First-principles data

Calculations on KAg2SbTe4 (space group I-42m) with PBEsol yield a lattice parameter along the a axis of 7.294 angstrom, a c lattice constant of 10.50 angstrom, a ρ of 5.274 g/cc, a ⟨d_NN⟩ of 2.836 angstrom and a min. internuclear distance of 2.745 angstrom.
Calculations on C2SiZr (space group R3m) with r2SCAN yield an electron effective mass of 0.52 m0.
Calculations on a neutral missing C atom (next to 3 Hf and 3 W) in C3Hf2W2 (space group R-3m) (28-atom simulation cell, with respect to the elemental phases) with r2SCAN (remark: doubtful: it includes the strain energy of another functional's geometry) yield a formation energy of 1.47 eV.
Calculations on the (100) face of Bi2Ga3P (space group Imm2) (slab thickness = 6.4 Å) with r2SCAN+SOC (remark: doubtful) yield a density of electronic states g(E) within roughly 0.2 eV on either side of the Fermi level of 0.121 states/eV per atom.
With PBE+D3(BJ), we obtain for the (010) face of BeHgTe3Zn (space group Cm) (slab thickness = 6.4 Å) (remark: doubtful: it includes the strain energy of another functional's geometry) a surface energy σ of 0.51 J/m^2.
Calculations on CoFeNi (space group Imm2) with PBE yield a density of electronic states g(E) within roughly 0.2 eV on either side of the Fermi level of 1.071 states/eV per atom, a ⟨v_F⟩ of 2.553 10⁵ m/s, a spin polarization around the Fermi energy of -71.62 % and a maximum spin magnetic moment on a single atom of 2.538 μB.
Calculations on a neutral H interstitial defect in MgO2Zn (space group P3m1) (36-atom host supercell) with LDA yield a calculated largest energy gap near the Fermi level of 1.495 eV and a calculated energy gap between occupied and unoccupied states of 0.000 eV. Experimentally, Mg0.5Zn0.5O (alloy) has a band gap of 4.5 eV (film, metastable solid solution).
Calculations on Pb incorporated on the Sb sublattice in a sheet of BiSbTe3 (1 of 4 replaced) with PBEsol yield a lattice parameter along the a axis of 4.296 angstrom, a cell length b of 7.439 angstrom, a vertical distance between the top and bottom atoms of 7.544 angstrom, an average distance from the dopant site to its 6 nearest neighbors of 3.167 angstrom and a ΔA_atom/A_atom of 0.187 %.
With LDA, we obtain for AuCuSn2 (space group P-3m1) (remark: doubtful: it includes the strain energy of another functional's geometry) a formation energy from the elements of -0.04 eV/atom.
With r2SCAN, we obtain for the (100) face of wurtzite-derived N2SiZn (slab thickness = 10.5 Å) a conduction band minimum below the vacuum level of 3.22 eV.
With MACE-MPA-0 (machine-learned potential), we obtain for the (001) surface of PbI2 (space group P42/mnm) (11.8 Å film) a surface energy σ of 0.15 J/m^2.
Calculations on Ge incorporated on the P sublattice (next to 1 Ga and 3 In) in GaInP2 (space group R3m) (doped with 25% germanium) with BLYP (remark: doubtful) yield a net spin magnetisation per cell of 0.166 μB and a maximum spin magnetic moment on a single atom of 0.062 μB.
Calculations on the (001) face of cubic ClCsO4 (slab thickness = 4.0 Å) with MACE-MPA-0 (machine-learned potential) yield a surface energy σ of 0.15 J/m^2.
With PET-OMAD-S (machine-learned potential), we obtain for a 2D sheet of CIY (space group C2/m) (1L) (remark: doubtful: it includes the strain energy of another functional's geometry) a formation energy from the elements of -0.99 eV/atom.
Calculations on the (100) face of AgCuNiSn (space group Pmn21) (slab thickness = 8.9 Å) with r2SCAN (remark: doubtful) yield a density of electronic states g(E) within roughly 0.2 eV on either side of the Fermi level of 0.537 states/eV per atom.
Calculations on Fe7Ni2W (space group Amm2) with PBEsol yield a net spin moment of 1.50 μB per atom.
With MACE-MPA-0 (machine-learned potential), we obtain for LuO6ScY2 (space group Cm) (remark: doubtful: the cell and its end members may not have kept one structure) a mixing energy relative to ScYO3 and LuYO3 in the Cm structure of 12.62 meV atom⁻¹.
With PET-OMAD-S (machine-learned potential), we obtain for MnP-type PdSi (space group Pnma) an average volume per atom of 14.5 Å³/atom. Experimentally, it has a volume of 14.51 Å³/atom (diffraction).
With LDA, we obtain for a 2D sheet of SeTeW (space group P63mc) (2-layer-thick film) an electron effective mass of 0.36 m0.
With r2SCAN+D3(BJ), we obtain for a 2D sheet of Mo2S3Se (space group Pm) (2-layer-thick film) (remark: doubtful) a conduction band minimum below the vacuum level of 4.91 eV.
Calculations on the (010) face of AlGaN2 (space group Pmc21) (slab thickness = 16.3 Å) with PBE (remark: doubtful: it includes the strain energy of another functional's geometry) yield a surface energy σ of 1.67 J/m^2.
Calculations on a neutral missing Se atom (site 1 of 4) in Mo4S3Se4Te (space group Pm) (24-atom simulation cell, with respect to the elemental phases) with PET-OMat-S+D3(BJ) (machine-learned potential) yield a formation energy of 2.95 eV.
With optB88-vdW, we obtain for FeCoO4 (space group P2/m) a net spin moment of 0.49 μB per atom.
Calculations on Se incorporated on the Cl sublattice in Cl2CsRb (space group P4/mmm) (1 of 16 replaced) with PBEsol yield a calculated largest energy gap near the Fermi level of 3.461 eV and a calculated energy gap between occupied and unoccupied states of 0.228 eV.